* Mg4Te5Zn in R3m: HSE06 calculated electronic band gap 2.56 eV
* Ag2Pd5Sb (116) surface in I4/mmm: r2SCAN E_surf 1.26 J/m²
* AgAsHgO4 (110) surface in Cmcm: r2SCAN (remark: perhaps lowered by a distortion) E_surf 0.38 J/m²
* Bi5NO10 in P2_1/c: r2SCAN E_f -1.12 eV per atom
* In3GaN4 in Cm: G0W0 with spin-orbit coupling calculated electronic band gap 0.88 eV
* CN3Zr4 in C2/m: r2SCAN 300 K resistivity of 8-nm-wide square nanowires calculated with the r²SCAN functional 23.0 μΩ cm
* GaN3Sr3 in P6_3/m: r2SCAN calculated electronic band gap 0.89 eV
* wolframite-type MgMoO4: r2SCAN E_f -2.50 eV per atom [experiment: MgMoO4 (C2/m): formation enthalpy -329.9 kcal/mol, or -2.384 eV/atom (298 K)]
* antiperovskite AlNSc3: r2SCAN mean atomic volume 17.1 A^3/atom
* Mg6NiRh5 in Immm: r2SCAN electron–phonon coupling constant times mean square phonon energy 60 meV², r2SCAN logarithmically averaged phonon energy ħω_log, with the spin-orbit coupling correction if any 15.1 meV
* Ag2CdSeSnTe3 in Cm: Boltzmann equation in r²SCAN+rVV10 fraction of the phonon thermal conductivity carried by interband tunneling at 300 K (r2SCAN BTE) 13.90 %, κL anisotropy (max/min) at 300 K from the r²SCAN phonon BTE 1.30, r2SCAN BTE phonon thermal conductivity κph in the direction of poorest heat conduction at 300 K 0.62 W/m·K, r2SCAN+vdW average phonon linewidth-to-frequency ratio at 300 K 6.9 %, r2SCAN BTE lattice thermal conductivity at 300 K, averaged over x, y and z 0.73 W/m·K
* TbTe in Fm-3m: PBEsol E_f -1.37 eV per atom [experiment: formation enthalpy -340 kJ/mol (powder, 298 K, EMF of concentration cells)]
* CaSb2Zn2 (0001) surface in P-3m1: r²SCAN+rVV10 IP 4.54 eV
* Al3Co4Ti in I4/mmm: r2SCAN bulk modulus 176 GPa
* TiW7 in P4/mmm: r2SCAN hyperbolic window width ΔE 0.00 eV, CIELAB chroma 4, L* colour parameter 79, CIELAB a* 2, b* value 4, minimum plasma energy over polarizations 6.02 eV
* Y2Ru5Ga9 in I4/mmm: r2SCAN mean atomic volume 15.8 A^3/atom
* Li2S3Sn in C2/c: AMSET without the carriers' screening of phonons (r²SCAN's bands fitted to HSE06's, with spin-orbit coupling) AMSET electron drift mobility at T = 900 K 2 cm2/V·s, maximum n-type power factor at 900 K (AMSET) 3.4 μW/(cm K²), Seebeck coefficient calculated with AMSET at 900 K and an electron concentration of 10¹⁹ cm⁻³ -476 μV K⁻¹, maximum figure of merit zT under electron doping at 900 K using an assumed lattice thermal conductivity 0.27, electron mobility μe at 900 K along the second-highest-mobility axis (AMSET) 2 cm2/V·s, polar optical phonon scattering rate of electrons in the pure crystal at 900 K 603.1 per ps
* Al2CTe in I-42d: r²SCAN+rVV10 magnetization M 0.00 Bohr magnetons per atom
* HgNa2S4Sn in I-4: r2SCAN magnetization M 0.00 Bohr magnetons per atom
* jacobsite (Fe2MnO4), temperature: 300: Boltzmann equation in r²SCAN+U mean fractional phonon linewidth ⟨Γ/ω⟩ at T = 300 K from r²SCAN+U 1.9 %, off-diagonal share of the phonon thermal conductivity at 300 K in an r2SCAN+U BTE calculation 3.04 %
* Ni3Se8Ta2 in Pbam: r²SCAN's bands fitted to HSE06's (with spin-orbit coupling) HSE06+SOC band gap of the bands used 0.85 eV
* Cu2HgS4Si in I-42m, temperature: 300: r2SCAN lattice thermal conductivity along [001] at 300 K obtained by solving the BTE with r2SCAN force constants 1.02 W/m·K
* InTe3Y in R3m: r²SCAN+rVV10, averaged at 300 K average effective mass of holes 0.49 m_0
* K2ThS3 in C2/m: Boltzmann equation in r²SCAN+rVV10 fraction of the phonon thermal conductivity carried by interband tunneling at 300 K (r2SCAN BTE) 7.00 %, κL anisotropy (max/min) at 300 K from the r²SCAN phonon BTE 1.75, r2SCAN BTE phonon thermal conductivity κph in the direction of poorest heat conduction at 300 K 1.52 W/m·K, mean relative phonon linewidth at 300 K (BTE, r2SCAN) 2.00 %, r2SCAN BTE lattice thermal conductivity at 300 K, averaged over x, y and z 2.11 W/m·K